{"compound": "Ru3As2", "space_group": "P-3m1", "method": "GGA-PBEsol", "formation energy [eV per atom]": -0.1}
{"compound": "AlScY2O6", "space_group": "C2/m", "method": "r²SCAN", "remark": "doubtful: the cell and its end members may not have kept one structure", "energy of mixing from YScO3 and YAlO3 in the Imma structure [meV/atom]": 16.66}
{"compound": "GaSr2O4", "space_group": "I4/mmm", "system": "fixed Sr2AlO4 cell", "method": "v2-sregTM", "theoretical band gap [eV]": 0.0}
{"compound": "Sn4NiPd", "space_group": "P4/mmm", "method": "SCAN", "density of states within about 0.4 eV of the Fermi level [states/eV per atom]": 0.367}
{"compound": "Zn4SSeTe2", "space_group": "Amm2", "method": "OFR2", "formation energy [eV per atom]": -0.6}
{"compound": "HfSnPtSe6", "space_group": "R3", "system": "-2.4% biaxial strain in the (0001) plane", "method": "HSEsol", "theoretical smallest direct gap [eV]": 1.812}
{"compound": "GaTlSSe", "space_group": "P6_3mc", "method": "r²SCAN+D3(BJ)-ATM", "volume [Å³ per atom]": 26}
{"compound": "Co2AlSi", "space_group": "Fm-3m", "system": "-0.8% biaxial strain in the (110) plane", "method": "vdW-DF2", "theoretical band gap [eV]": 0.0}
{"compound": "AlGa5N5As", "space_group": "P3m1", "method": "MS0", "volume [Å³ per atom]": 13}
{"compound": "ZrFe4Au", "space_group": "F-43m", "method": "EAM (force field)", "remark": "without LO-TO splitting", "highest zone-center phonon frequency [cm⁻¹]": 415}
{"compound": "AuRbO2", "space_group": "Cmcm", "method": "HSE", "highest zone-centre vibration of the computed cell [cm⁻¹]": 631.4}
{"compound": "chalcopyrite silver indium telluride", "experiment": "band gap = 0.96 eV", "method": "GLLB-SC", "theoretical band gap [eV]": 0.7}
{"compound": "Al3Ga2N5", "space_group": "R3m", "method": "GGA-PBEsol", "formation energy [eV per atom]": -1.1}
{"compound": "MgLa2SiO6", "space_group": "I4/m", "method": "HSE", "theoretical band gap [eV]": 4.9}
{"compound": "InCd2AgS4", "space_group": "I-42m", "method": "r²SCAN", "lowest optical phonon at the zone centre (negative if imaginary) [cm⁻¹]": 42.08}
{"compound": "SnCa2GeTe4", "space_group": "P2/m", "method": "GGA-PBEsol", "lowest optical phonon at the zone centre (negative if imaginary) [cm⁻¹]": 43.38}